Compound, Space group, Case, measured, Method, Remark, Result
ScNbO4, No. 115, -, -, PBE, -, E_f -2.95 eV atom⁻¹
IrCu3, I4/mmm, -, -, PET-OMat-S (machine-learned potential), -, E_f 0.14 eV atom⁻¹
Ruddlesden–Popper Sr3Ti2O7, I4/mmm, -, volume = 12.92 Å³/atom (diffraction), rigid-ion Morse (force field), -, average volume per atom 13.1 Å³/atom
tetragonal Ruddlesden-Popper Sr3Hf2O7, I4/mmm, -, -, LAK, -, electron band mass 0.54 m_e
Ag, No. 225, -, "volume = 17.05 Å³/atom (293 K, diffraction)", r2SCAN, -, average volume per atom 17.3 Å³/atom
Nb3MoSe8, Pmm2, -3% biaxial strain in the (010) plane, -, rev-vdW-DF2, -, longest Mo–neighbour distance in the first coordination sphere 2.548 angstrom; strain component in the direction normal to (010) 1.889 %
CdGe2SiS5, No. 8, keeping the PbGe2SiS5 lattice, -, HSE06@PBE, -, computed smallest valence-to-conduction band gap at the same k-point 1.572 eV
ordered Al0.75In0.25P, No. 38, "uniaxial strain ∥ [100]: +2.25%, transverse dimensions constant", -, PET-OMat-S (machine-learned potential), -, strain energy 4.671 meV atom⁻¹; longitudinal stress in uniaxial tension (+) or compression (−) 2.946 GPa
SiO2, Fd-3m, +2% biaxial strain in the (110) plane, unstrained SiO2 (Fd-3m): volume = 15.04 Å³/atom (diffraction), non-SCC DFTB (tight binding), -, average volume per atom 16.6 Å³/atom
Na3AsSe3, No. 198, +1.2% equibiaxial strain in (001), -, PET-MAD-S 1.6 (machine-learned potential), -, average volume per atom 25.5 Å³/atom
bcc La, -, -, -, LDA, -, N(E) within ~0.2 eV of E_F 2.575 states/eV per atom; Fermi velocity averaged over the Fermi surface 3.419 10⁵ m/s; ΔE vs. HCP 81.41 meV atom⁻¹
Ga4TeSe3, P3m1, +1% biaxial strain in the (0001) plane, -, PBE+D3(BJ), -, unit-cell edge length a 3.899 angstrom; unit cell dimension c 15.93 angstrom; density ρ 5.096 g/cm^3; average nearest-neighbor distance ⟨d_NN⟩ 2.498 angstrom; shortest Te–X distance (X in the first shell) 2.630 angstrom; longest Te–neighbour distance in the first coordination sphere 2.630 angstrom
ordered Sn0.2Si0.3Ge0.5, No. 160, -3% strain applied along the [1-100] axis, -, PBE, -, average volume per atom 24.7 Å³/atom
PbCdSSe, R3m, -, -, PBEsol, -, Θ_D (elastic) 215.2 K
SrTiO3, P4mm, -, SrTiO3 (Pm-3m): volume = 11.91 Å³/atom (diffraction), PBEsol, -, average volume per atom 11.8 Å³/atom
NbSnSe2Te2, -, sheet, -, PBE, doubtful, workfunction 4.92 eV
GaAsP2Se6, No. 146, -, -, LDA, -, average volume per atom 23.3 Å³/atom
NbNBr, No. 31, -, -, PBEsol, -, average volume per atom 22.1 Å³/atom
Bi3AsSe6, -, "nanosheet, uniaxially strained by +1.2% along a shortest lattice vector", -, PBE, -, electron band mass 0.12 m_e
Ba2AlNbO6, No. 225, -, -, PBE, -, E_f -2.93 eV atom⁻¹
HgMnF4, No. 215, -, -, revPBE, -, net spin moment 0.00 μ_B/atom
CrNi3, No. 166, -2.4% equibiaxial strain in (0001), -, MEAM (force field), -, average volume per atom 10.8 Å³/atom
Cd2HgS2Se, P3m1, -, -, PBE, -, average volume per atom 27.6 Å³/atom
CdHg5Te6, No. 1, -, -, PBEsol, -, computed band gap 0.32 eV